{"compound": "rhombohedral Cs₂Ga₂Cl₃F₃", "space_group": "No. 160", "method": "PET-MAD-S 1.6+D3(BJ) (machine-learned potential)", "highest zone-centre vibration of the computed cell [cm⁻¹]": 484.0}
{"compound": "beta-GaS", "space_group": "P63/mmc", "system": "sheet, 2 layers", "method": "PBE+D3(BJ)", "computed smallest direct gap [eV]": 2.204, "measured": "bulk GaS (P63/mmc): smallest direct gap 3.05 eV"}
{"compound": "orthorhombic ordered Zr₀.₅Ti₀.₅Si(100) slab", "space_group": "No. 31", "system": "7.5 Å thick film", "method": "PET-MAD-S 1.6 (machine-learned potential)", "surface energy [J/m²]": 1.98}
{"compound": "rhombohedral ordered Cd₀.₇₅Hg₀.₂₅Se₀.₂₅Te₀.₇₅", "space_group": "No. 160", "system": "Cl_Se, site fraction 1/4", "method": "PET-OMAD-S (machine-learned potential)", "substitution energy [eV]": -0.32}
{"compound": "rhombohedral CdSnS₂", "space_group": "No. 160", "system": "two-dimensional crystal, 1L nanosheet", "method": "LDA (VWN)", "computed band gap [eV]": 0.85}
{"compound": "ilmenite-type MnNiO₃", "system": "Mg_Mn, 12.5% Mg-doped", "method": "GGA-PBE", "remark": "not the ground state", "computed gap between filled and empty levels [eV]": 0.000}
{"compound": "NbSiAs", "system": "(100) film, about 10 Å thick", "method": "GGA-PBE", "density of states within about 0.2 eV of the Fermi level [states/eV per atom]": 0.402}
{"compound": "cubic CrMo", "space_group": "No. 221", "method": "MACE-MPA-0 (machine-learned potential)", "energy of mixing from Cr and Mo in the Im-3m structure [meV/atom]": 62.31}
{"compound": "B4 MgO", "system": "Oᵢ (q = 0), 48-atom cell, O-rich growth conditions", "method": "optB88-vdW", "remark": "doubtful: it includes the strain energy of another functional's geometry", "formation energy [eV]": 1.29}
{"compound": "1T-TaS₂", "space_group": "No. 164", "method": "r2SCAN+D3(BJ)", "computed band gap [eV]": 0.00}
{"compound": "trigonal InAl₅N₆", "space_group": "No. 156", "system": "Mg_Al (site 5 of 5), 6.67% Mg-doped", "method": "GGA-PBEsol", "remark": "doubtful", "net spin moment of the cell [μB]": 0.290, "largest spin moment on one atom [μB]": 0.039}
{"compound": "MgZnO2", "space_group": "R-3m", "system": "(11-20) surface, 9.0 Å film", "method": "MACE-MPA-0 (machine-learned potential)", "surface energy [J/m²]": 1.67}
{"compound": "monoclinic GeSi₂O₆", "space_group": "No. 5", "system": "Al_Ge, site fraction 1/4", "method": "GGA-PBE", "net spin moment of the cell [μB]": 0.999, "largest spin moment on one atom [μB]": 0.154}
{"compound": "rock salt LaTe", "system": "Hf_La, site fraction 1/16", "method": "PET-MAD-S 1.6 (machine-learned potential)", "substitution energy [eV]": 3.35}
{"compound": "15R-ZnS(112̄0) slab", "space_group": "No. 160", "system": "7.6 Å thick film", "method": "r²SCAN", "remark": "doubtful: it includes the strain energy of another functional's geometry", "surface energy [J/m²]": 0.53}
{"compound": "YAuPb", "system": "(110) slab, roughly 10 angstroms thick", "method": "optB86b-vdW", "work function [eV]": 3.92}